{"compound": "thallium(I) chlorate", "space_group": "R3m", "method": "r2SCAN", "mean vibrational wavenumber of the Tl sublattice [cm-1]": 40, "mean vibrational wavenumber of the Cl sublattice [cm-1]": 474, "mean vibrational wavenumber of the O sublattice [cm-1]": 397}
{"compound": "iron copper germanide Fe2CuGe2", "space_group": "Pmma", "method": "r2SCAN", "average phonon frequency ⟨ω⟩ [cm-1]": 182, "Debye temperature Θ_D based on the mean phonon frequency ⟨ω⟩ [K]": 349, "maximum phonon gap [cm-1]": 0, "vibrational energy at 0 K [meV per atom]": 33.8, "isochoric specific heat capacity (298 K) [J/(g K)]": 0.362, "measured": "Debye temperature = 385 K (orthorhombic Pmma, ceramic, calorimetric, low-temperature specific heat)"}
{"compound": "silver gold gallium oxide AgAuGa2O4", "space_group": "P-6m2", "method": "r2SCAN", "average phonon frequency ⟨ω⟩ [cm-1]": 323, "Debye temperature Θ_D based on the mean phonon frequency ⟨ω⟩ [K]": 619, "maximum phonon gap [cm-1]": 0, "vibrational energy at 0 K [meV per atom]": 60.0, "isochoric specific heat capacity (298 K) [J/(g K)]": 0.311}
{"compound": "strontium yttrium manganese oxide Sr2YMn3O8", "space_group": "P4/mmm", "method": "r2SCAN+U", "average phonon frequency ⟨ω⟩ [cm-1]": 302, "Debye temperature Θ_D based on the mean phonon frequency ⟨ω⟩ [K]": 579, "maximum phonon gap [cm-1]": 0, "vibrational energy at 0 K [meV per atom]": 56.1, "isochoric specific heat capacity (298 K) [J/(g K)]": 0.515}